First-principles data

Li2InPb2 (space group I4/mmm)
functional: DFT-r2SCAN
ΔE_f: -0.2 eV/atom

AuTh2ON (space group I-4m2)
functional: DFT-r2SCAN
ΔE_f: -2.1 eV/atom

FrAcHf2O6 (space group Pmn2_1)
functional: DFT-r2SCAN
ΔE_f: -3.3 eV/atom

ZrGe2O6 (space group R3)
functional: DFT-r2SCAN
ΔE_f: -2.3 eV/atom

KCaI2Br (space group Cmcm)
functional: r2SCAN+rVV10
ΔE_f: -1.9 eV/atom

Pb2Fe(CN)6 (space group P-3)
functional: r2SCAN+rVV10
ΔE_f: 0.2 eV/atom

K2S5 (space group P2_12_12_1)
functional: r2SCAN+rVV10
ΔE_f: -0.7 eV/atom
lab value: formation enthalpy = -469 kJ/mol (powder, 298.15 K, National Bureau of Standards selected value from evaluated thermochemical measurements)

SrAu2Al2 (space group P4/nmm)
functional: DFT-r2SCAN
ΔE_f: -0.7 eV/atom

LaRh2Si2N (space group I4/mmm)
functional: DFT-r2SCAN
ΔE_f: -1.3 eV/atom

WC-type MoP
functional: DFT-r2SCAN
ΔE_f: -0.7 eV/atom

Ba2ThSnO6 (space group R-3)
functional: DFT-r2SCAN
ΔE_f: -3.1 eV/atom

Li2Ca2Se3 (space group R-3m)
functional: HSE06+D3
ΔE_f: -2.0 eV/atom

ZnBe4Se5 (space group I-4m2)
functional: DFT-r2SCAN
ΔE_f: -0.9 eV/atom

PbGe2S3 (space group Cmc21)
functional: vdW-DF3-opt2
ΔE_f: -0.4 eV/atom

LaHCl (space group R-3m)
functional: r2SCAN+rVV10
ΔE_f: -1.7 eV/atom

SrAu2Be2 (space group I4/mmm)
functional: DFT-r2SCAN
ΔE_f: -0.4 eV/atom

PtCuBe2 (space group Fm-3m)
functional: DFT-PBEsol
ΔE_f: -0.5 eV/atom

SrBr2F (space group I4/mmm)
functional: r2SCAN+rVV10
ΔE_f: -2.5 eV/atom

CdAlSbTe (space group P3m1)
functional: DFT-r2SCAN
ΔE_f: -0.4 eV/atom

BaNb2O6 (space group P-3c1)
functional: DFT-r2SCAN
ΔE_f: -3.1 eV/atom

TiCuSn (space group P6_3mc)
functional: r2SCAN+rVV10
ΔE_f: -0.3 eV/atom

AgIO3 (space group Pnma)
functional: DFT-r2SCAN
ΔE_f: -0.3 eV/atom
lab value: AgIO3 (Pca21): formation enthalpy = -171.1 kJ/mol, or -0.3547 eV/atom (298 K)

La2NCl3 (space group Ibam)
functional: DFT-r2SCAN
ΔE_f: -2.6 eV/atom

KGaS2 (space group R-3m)
functional: DFT-r2SCAN
ΔE_f: -1.0 eV/atom